Simulation summary

Crystal & Space group & System & lab value & Functional & Remark & Result \\
\hline
Ga4Ir3Ni & #229 & - & - & r2SCAN & - & D_calc 14.00 g/cc; mean nearest-neighbour distance 2.602 angstrom; unit-cell parameter a 6.008 angstrom; average Ni-site bond length (8 nearest neighbors) 2.602 angstrom \\
Ca2CrF10Mn & #2 & pressurized to 6 GPa & - & PBEsol & - & largest local spin magnetic moment μ_spin 3.554 Bohr magnetons \\
Rb2Sb2Si & #72 & - & - & r2SCAN & - & cell volume per atom 39.5 Å3/atom \\
Br5K2Na3 & #12 & - & - & r2SCAN & - & formation enthalpy -1.95 eV/atom \\
CuFe2InS4 & #121 & biaxial ε∥ = -0.75%, (001) plane & - & PBEsol & - & unit-cell parameter a 5.284 angstrom; lattice parameter c 10.70 angstrom; D_calc 4.649 g/cc; mean nearest-neighbour distance 2.267 angstrom; shortest Cu–X distance (X in the first shell) 2.262 angstrom; longest Cu–neighbour distance in the first coordination sphere 2.262 angstrom \\
FeSn4 & #124 & biaxial ε∥ = +1.5%, (001) plane & - & PBEsol+DMFT & - & long-time d-shell moment in the paramagnet (maximum over sites) 0.465 Bohr magnetons; instantaneous d-shell moment (maximum over sites) 1.774 Bohr magnetons; quasiparticle mass renormalization 1.422 \\
GeNiPt2 & #69 & - & - & r2SCAN & - & formation enthalpy -0.33 eV/atom \\
V2Pt3 & Immm & - & - & PBEsol & - & density of states N(E) averaged over approximately EF ± 0.2 eV 0.816 states/eV per atom \\
Sb3Sc2Y & #139 & - & - & WC & - & density of states N(E) averaged over approximately EF ± 0.2 eV 0.176 states/eV per atom \\
NaO6ScTi2 & #146 & - & - & WC & doubtful & hole effective mass mh* harmonically averaged over directions 2.470 m_0 \\
B4GaMg & #191 & - & - & RPA@r2SCAN & - & formation enthalpy 0.08 eV/atom \\
C18H15NO2 & #4 & pressurized to 1.5 GPa & C18H15NO2 (P21): a = 10.494, b = 6.123, c = 10.705 Å (single crystal, 193 K, single-crystal XRD, on the paper's own axes) & HSE06+D3 & - & unit-cell parameter a 10.15 angstrom; length of lattice vector b 5.848 angstrom; lattice parameter c 10.33 angstrom; D_calc 1.505 g/cc; mean nearest-neighbour distance 1.163 angstrom; shortest O–X distance (X in the first shell) 1.225 angstrom \\
Cd5Se4Te & #160 & biaxial ε∥ = -0.5%, (11-20) plane & CdSe0.8Te0.2 (alloy, P63mc): band gap 1.56 eV (film, optical absorption) & HSE06 & - & calculated minimum vertical band gap 0.896 eV; strain energy 0.471 meV per atom; mean biaxial stress (tension positive) -0.387 GPa \\
Sb4Te3 & #166 & -3% [11-20] uniaxial strain & - & r2SCAN & - & strain energy 4.653 meV per atom; axial stress under uniaxial loading (tensile positive) -1.515 GPa \\
Ag3HfNaS4 & #44 & - & - & TPSSh & - & calculated bandgap energy 2.19 eV \\
InY2Zn & #44 & - & - & PET-MAD-S 1.6 (machine-learned potential) & - & relative energy E_rel (reference: P4/mmm structure) 85.59 meV per atom \\
Cu2Se3Si & #14 & biaxial ε∥ = -0.75%, (001) plane & - & M11 & doubtful: the k-points may have missed a band edge, or a crossing of bands & calculated bandgap energy 6.49 eV \\
Ag2LaO4 & #88 & - & - & SevenNet-l3i5 (machine-learned potential) & - & cell volume per atom 14.2 Å3/atom \\
bismuth monophosphide (BiP) & #62 & pressurized to 0.5 GPa & - & HSE06 & - & calculated bandgap energy 0.00 eV \\
BaLiO6RuSr & #216 & - & - & LDA & - & density of states N(E) averaged over approximately EF ± 0.2 eV 0.501 states/eV per atom \\
FOP & #4 & +3.6% [001] uniaxial strain & - & r2SCAN+D3(BJ) & - & cell volume per atom 15.8 Å3/atom \\
Ag5Ti2 & #139 & +0.75% [100] uniaxial strain & - & EAM (force field) & - & cell volume per atom 17.5 Å3/atom \\
Hf2Si4TaV & #47 & pressurized to 6 GPa & - & r2SCAN & - & unit-cell parameter a 3.613 angstrom; length of lattice vector b 4.486 angstrom; lattice parameter c 7.479 angstrom; D_calc 9.606 g/cc; mean nearest-neighbour distance 2.566 angstrom; shortest V–X distance (X in the first shell) 2.508 angstrom \\
aluminium diboride (AlB2) & #191 & -1% [1-100] uniaxial strain & - & HSE12 & - & calculated bandgap energy 0.00 eV \\